Simulation summary

bismuth copper oxide BiCuO2 (P21/m, no. 11) / HSE06+D3 / theoretical least direct gap: 2.39 eV / theoretical band gap with spin-orbit coupling: 1.84 eV / density: 8.13 g/cm³ / energy above competing phases: 84 meV/atom
Cu2 Se1 Te2 (P-1, no. 2) / r2SCAN / net moment: 0.0 μB/atom
double perovskite Ca2AlNbO6 / r2SCAN / volume: 11 Å³/atom
calcium rhodium boride CaRh6B4 (P6/mmm, no. 191) / r2SCAN / energy of formation: -0.5 eV/atom
B1 Si2 Ti3 V3 (P-62m, no. 189) / r2SCAN / energy of formation: -0.7 eV/atom
yttrium rhenium carbide Y2ReC2 (Pnma, no. 62), (101) facet / r2SCAN / surface energy: 1.7 J/m2
galena (PbS) (Fm-3m, no. 225) / G0W0@r2SCAN / complexity factor of the electrons by G0W0: 3.4 / electron mass by G0W0, in the lightest direction: 0.11 mₑ / electron mass by G0W0, in the heaviest direction: 0.11 mₑ / assured complexity factor of the electrons by G0W0: 3.4 / assured density-of-states mass of the electrons by G0W0: 0.26 mₑ
Co2Si (Pnma) / r2SCAN / width of the hyperbolic range of photon energy: 0.00 eV / chroma C*: 5 / lightness L*: 79.4 / redness a*: 0.00 / yellowness b*: 5 / least plasma energy over polarisations: 2.67 eV
indium tin oxide In4Sn3O12 (P-1, no. 2) / HSE06 / theoretical least direct gap: 2.86 eV / theoretical band gap with spin-orbit coupling: 2.83 eV / density: 7.27 g/cm³ / energy above competing phases: 46 meV/atom; vs expt.: In4Sn3O12 (R-3): optical gap 3.5 eV (rough estimate from transmission spectrum, degenerate n-type sputtered film, optical transmission); In4Sn3O12 (alloy, R-3): optical gap 3.8 eV (film, UV absorption edge); In4Sn3O12 (rhombohedral, fluorite-related, R-3): density 7.3 g/cm³ (theoretical (X-ray) density)
ThTc2Si2 (I4/mmm) / r2SCAN / ratio of the second-greatest to the greatest of the three principal plasma energies: 0.80 / share of sunlight that a flat surface absorbs: 47 % / transmittance of daylight through a film 200 nm thick: 0.00 % / plasmonic quality −ε1/ε2 at 555 nm: 0.00 / reflectance at 555 nm: 38 % / contrast of the reflectance between polarisations at 555 nm: 7 points
indium gallium aluminum oxide InGaAl2O6 (C2/c, no. 15) / r2SCAN / lattice thermal conductivity in its best direction at 300 K by the Boltzmann equation in r2SCAN: 7.71 W/(m K)
C1 Hf4 N3 (R-3m, no. 166) / r2SCAN, for the best-conducting or the mean polarisation (remark: above a zero of ε1 at 2.91 eV that is too damped to count) / energy of the lowest plasmon for the best-conducting or the mean polarisation: 19.32 eV
nickel silver silicide Ni2AgSi4 (R-3m, no. 166) / isotropic Eliashberg theory in r2SCAN / superconducting temperature by isotropic Eliashberg theory: 0.0 K
Bi2S3 (R-3m) / r2SCAN+D4 / bulk modulus: 33 GPa; vs expt.: Bi2S3 (Pnma): bulk modulus 36.6 GPa
spinel MgMn2O4 (I41/amd, no. 141) / r2SCAN / largest atomic moment: 3.24 μB / magnetisation: 0.00 T / lead of parallel spins over the best other order: -70 meV per magnetic atom; vs expt.: MgMn2O4 (phase not stated): saturation moment per atom 0.029 μB (4.2 K, approximate)
yttrium aluminum selenide Y3AlSe6 (Cmc21, no. 36) / DD-r2SCANH with spin-orbit coupling / theoretical band gap: 3.0 eV
Bi2TiO5 (Cmc21) / HSE06 / static permittivity: 33
tetragonal Sr2MgWO6 / MPB, on r2SCAN with the gap of HSE06 / least pitch of two waveguides at 532 nm: 887 nm
thallium manganese fluoride Tl2Mn3F8 (C2/m, no. 12), (100) facet / r2SCAN+U / ionization energy: 4.9 eV
scandium zinc oxide Sc3ZnO (Pm-3m, no. 221) / Meep, on r2SCAN / wire-grid extinction ratio at 193 nm: 7.2 dB / wire-grid transmittance at 193 nm: 23 %
BaCdO2 (Pnma), (102) surface / r2SCAN / surface energy: 0.8 J/m2
O5 S1 Ti1 (Pnma, no. 62) / HSEsol / net moment: 0.0 μB/atom
lutetium zirconium oxide Lu4Zr3O12 (P-1, no. 2) / r2SCAN+rVV10 / net moment: 0.0 μB/atom
CdI2-type PdTe2 / r2SCAN+rVV10 / bulk modulus: 63 GPa; vs expt.: bulk modulus 62.9 GPa (trigonal layered CdI2-type, powder, 300 K, high-pressure XRD)
CaCu5-type YFe5 (P6/mmm) / r2SCAN / volume: 15 Å³/atom; vs expt.: volume 13.90 Å³/atom (diffraction)
Al2 S2 Se2 Zn1 (C2, no. 5) / r2SCAN+rVV10 / bulk modulus: 51 GPa
magnesium nickel tantalum oxide Mg2NiTa2O8 (C2/m, no. 12), (31-1) facet / r2SCAN / surface energy: 0.9 J/m2
bismuth niobium oxide Bi24Nb2O41 (P222, no. 16) / r2SCAN / electronic permittivity: 5.56 / lowest optical vibration: 22 cm⁻¹ / highest vibration at Γ, with the longitudinal shift: 805 cm⁻¹
silver tungsten oxide Ag4W5O17 (P-1, no. 2) / HSE06 / theoretical band gap: 3.6 eV
Si1 Te1 (Pnma, no. 62), (011) facet / r2SCAN+rVV10 / surface energy: 0.2 J/m2
calcium yttrium sulfide CaY2S4 (Pnma, no. 62) / r2SCAN+rVV10, without spin-orbit coupling, over all directions / mean electron mass: 0.50 m_e
Mn3 O12 Se4 (P21/c, no. 14) / r2SCAN+U / largest atomic moment: 4.19 μB / magnetisation: 0.00 T / lead of parallel spins over the best other order: -3 meV per magnetic atom